Calculated properties

| formula | symmetry | system | expt. | method | remark | result |
|---|---|---|---|---|---|---|
| KHgC₂N₂I | No. 63 | strontium dopant on a potassium site, sublattice concentration 1/6 | - | r2SCAN+rVV10 | doubtful | ΔE_sub -0.44 eV |
| In₂GaSb₃ | No. 4 | neutral oxygen interstitial, pure-element reservoirs, 24-atom supercell | - | r2SCAN+D3(BJ) | doubtful: it includes the strain energy of another functional's geometry | formation energy E_f -1.53 eV |
| cobaltite (cobalt sulfarsenide) | - | tellurium dopant on an arsenic site, sublattice concentration 1/8 | undoped CoAsS (cobaltite, Pca21): band gap = 0.75 eV (298 K) | HSE06 | - | computed max. energy gap near E_F 0.872 eV; computed energy separation between the highest filled and lowest empty states 0.000 eV; net spin magnetisation per cell 1 μ_B; largest local magnetic moment (spin contribution) 0.420 μ_B |
| FeCo3Ni8 | P-31m | (10-10) surface, 11.0 Å film | - | HSE06 | - | computed bandgap energy 0.00 eV |
| La₂Ru₃Ni | No. 166 | neutral ruthenium on the lanthanum site, pure-element reservoirs, 24-atom supercell | - | GGA-PBEsol | - | formation energy E_f 3.08 eV |
| CuIn6Sb2 | P-62m | (10-10) surface, 6.8 Å film | - | r²SCAN | - | mean density of states in a window of roughly ±0.2 eV centred on E_F 0.383 states/eV per atom |
| Sr₄Mg₄GaSn₃ | No. 6 | - | - | PET-OMat-S (machine-learned potential) | - | cell volume per atom 29.5 Å³ per atom |
| Ag₂S₃(100) surface | No. 43 | film thickness 6.0 Å | - | WC | - | computed bandgap energy 0.84 eV |
| HfAgZn | No. 107 | neutral vacant zinc site, supercell size: 27 atoms | - | GGA-PBEsol | - | mean density of states in a window of roughly ±0.4 eV centred on E_F 0.765 states/eV per atom |
| Ru₅CoAl₆ | No. 123 | neutral vacant ruthenium site (site 3 of 3), supercell size: 24 atoms | - | r2SCAN+SOC | - | mean density of states in a window of roughly ±0.4 eV centred on E_F 0.627 states/eV per atom |
| MgMnBi₂S₄Cl₂ | No. 12 | neutral hydrogen interstitial, supercell size: 30 atoms | - | GGA-PBEsol | not the ground state | net spin magnetisation per cell 14 μ_B; largest local magnetic moment (spin contribution) 4.181 μ_B |
| ordered Mg₀.₇₅Zn₀.₂₅Ga(100) surface | No. 71 | film thickness 4.5 Å | - | r²SCAN | - | surface energy per unit area 0.65 J/m2 |
| Sr₂Fe₃O₃S₂ | No. 55 | - | ordered moment = 3.6 μB (for Fe, 2 K, neutron powder diffraction) | HSE06 | - | mean density of states in a window of roughly ±0.4 eV centred on E_F 0.015 states/eV per atom; largest local magnetic moment (spin contribution) 3.450 μ_B |
| TaNbC(112̄0) surface | No. 156 | film thickness 4.7 Å | - | HSE06 | - | mean density of states in a window of roughly ±0.2 eV centred on E_F 0.519 states/eV per atom |
| Ti₅Ta₃N₄ | No. 99 | tungsten dopant on a titanium site (site 1 of 5), sublattice concentration 1/20 | - | HSE06 | - | mean density of states in a window of roughly ±0.4 eV centred on E_F 0.437 states/eV per atom |
| Zr₂Ti₄NbN₇ | No. 71 | manganese dopant on a titanium site (site 1 of 2), with 25% manganese | - | r2SCAN+rVV10 | - | mean density of states in a window of roughly ±0.4 eV centred on E_F 0.374 states/eV per atom; spin polarization around the Fermi energy 1.82 %; net spin magnetisation per cell 4.209 μ_B; largest local magnetic moment (spin contribution) 3.958 μ_B |
| FrNaH2 | P4/nmm | (100) surface, 4.5 Å film | - | PET-MAD-S 1.6 (machine-learned potential) | - | surface energy per unit area 0.15 J/m2 |
| ordered ZnS₀.₂₅Te₀.₇₅ | No. 121 | - | - | PBEsol+D3 | - | electron band mass 0.10 m_0 |
| La₃Ir₂ | No. 148 | gadolinium dopant on a lanthanum site (14-fold site), sublattice concentration 1/18 | - | r²SCAN | - | ΔE_sub -0.16 eV |
| Mo₄C₃ | No. 160 | neutral vacant molybdenum site (site 2 of 4), 28-atom simulation cell, Mo-rich chemical potentials | - | r²SCAN | - | formation energy E_f 2.03 eV |
| Sc₅Ru₄Rh(110) surface | No. 123 | film thickness 6.7 Å | - | r2SCAN+SOC | doubtful: it includes the strain energy of another functional's geometry | surface energy per unit area 2.08 J/m2 |
| delafossite LaCuO2 | R-3m | Er substituting for La, 1 in 13 | - | r²SCAN | doubtful: it includes the strain energy of another functional's geometry | ΔE_sub -0.62 eV |
| Ru₄Ir₅(100) surface | No. 139 | film thickness 8.1 Å | - | r²SCAN | - | E_vac − E_F 4.62 eV |
| Ru₄Ir(101̄1) surface | No. 166 | film thickness 9.2 Å | - | r²SCAN | - | mean nearest-neighbour (NN) spacing 2.588 angstrom; separation of the film's two opposite outermost atomic planes 8.495 angstrom; minimum distance between any two atoms 2.543 angstrom |
| MgRuGa | I4mm | (110) surface, 9.0 Å film | - | GGA-PBEsol | - | E_vac − E_F 4.28 eV |
| TaMnIrRh | No. 119 | neutral iridium on the tantalum site, pure-element reservoirs, 32-atom supercell | - | LDA | doubtful: it includes the strain energy of another functional's geometry | formation energy E_f 1.01 eV |
| TiRh₃ | No. 221 | copper dopant on a rhodium site, with 16.7% copper | - | SG4 | - | mean density of states in a window of roughly ±0.4 eV centred on E_F 0.838 states/eV per atom |
| NaAlP2Se6 | - | As substituting for P in a sheet, 25% As | - | MS0 | - | EA 3.89 eV |
| A15 Nb₃Ir | - | - | - | vdW-DF2 | - | mean density of states in a window of roughly ±0.4 eV centred on E_F 0.826 states/eV per atom |
| ScOsGe | P-62m | (10-10) surface, 12.0 Å film | - | r²SCAN | - | mean nearest-neighbour (NN) spacing 2.580 angstrom; separation of the film's two opposite outermost atomic planes 10.64 angstrom; minimum distance between any two atoms 2.447 angstrom |
| Sn₃GeSi₈ | No. 156 | neutral vacant silicon site (site 3 of 8), supercell size: 48 atoms | - | r²SCAN | doubtful | net spin magnetisation per cell 0.222 μ_B; largest local magnetic moment (spin contribution) 0.071 μ_B |
| Ca₃FeO₄ | No. 221 | - | - | r²SCAN | doubtful: the run may have ended in a false, metastable or unconverged electronic or spin state | formation enthalpy -2.61 eV per atom |